With RPBE, we obtain for In4Se3 (Pnnm, #58) a volume per atom of 32.2 Å^3/atom.

With RPBE, we obtain for antifluorite Mg2Sn a volume per atom of 27.2 Å^3/atom. Experiment gives it a volume of 25.80 Å³/atom (diffraction).

Calculations on beta-KBiSe2 with rVV10 yield a volume per atom of 31.1 Å^3/atom. Experimentally, it has a volume of 30.22 Å³/atom (298 K, diffraction).

Calculations on α-NaSbS2 with HSE06 yield a volume per atom of 24.6 Å^3/atom. When NaSbS2 (P-1) is measured, the volume is 23.95 Å³/atom (diffraction).

With HSEsol, we obtain for NaCl-type BaTe a volume per atom of 42.2 Å^3/atom. Measurements on BaTe (Fm-3m) find a volume of 42.62 Å³/atom (diffraction).

Calculations on SiB6 (Pm-3m) with SCAN yield a volume per atom of 10.0 Å^3/atom. As measured, it has a volume of 10.06 Å³/atom (diffraction).

Calculations on zircon-type LuPO4 with r2SCAN, at 300 K with vibrations yield a volume per atom of 11.6 Å^3/atom. As measured, it has a volume of 11.45 Å³/atom (diffraction).

With HSE06+D3, we obtain for Mn7SiO12 (I41/acd) (remark: D3 may have made this false) a volume per atom of 10.2 Å^3/atom. Experimentally, it has a volume of 10.38 Å³/atom (diffraction).

With B3LYP, we obtain for Cs3As (P6_3cm, #185) a volume per atom of 53.3 Å^3/atom. In the lab, it shows a volume of 46.77 Å³/atom (293 K, diffraction).

Calculations on cubanite (CuFe2S3) (Pnma, #62) with r2SCAN0 yield a volume per atom of 19.3 Å^3/atom. Measurements on it find a volume of 18.59 Å³/atom (diffraction).

With PET-OMat (a learned potential that was trained on PBE), at its own relaxed structure and not DFT's, we obtain for Y2C electride a volume per atom of 22.9 Å^3/atom. In the lab, it shows a volume of 22.71 Å³/atom (diffraction).

With vdW-DF2, we obtain for SnGeS3 (P2_1/c, #14) a volume per atom of 28.5 Å^3/atom. As measured, it has a volume of 24.47 Å³/atom (diffraction).

With vdW-DF-cx, we obtain for Cu2ZnGeSe4 (I-4, #82) a volume per atom of 21.7 Å^3/atom. Experiment gives Cu2ZnGeSe4 (I-42m) a volume of 21.73 Å³/atom (diffraction).

Calculations on HoAu2 (I4/mmm, #139) with MACE-MPA-0 (a learned potential that was trained on PBE), at its own relaxed structure and not DFT's yield a volume per atom of 21.1 Å^3/atom. Measurements on it find a volume of 20.15 Å³/atom (diffraction).

Calculations on PbB4O7 (Pmn2_1, #31) with HSE06 yield a volume per atom of 8.6 Å^3/atom. Experimentally, it has a volume of 8.58 Å³/atom (293 K, diffraction).

Calculations on gamma-LiAlO2 with r2SCAN+rVV10 yield a volume per atom of 10.3 Å^3/atom. When it is measured, the volume is 10.43 Å³/atom (345 K, diffraction).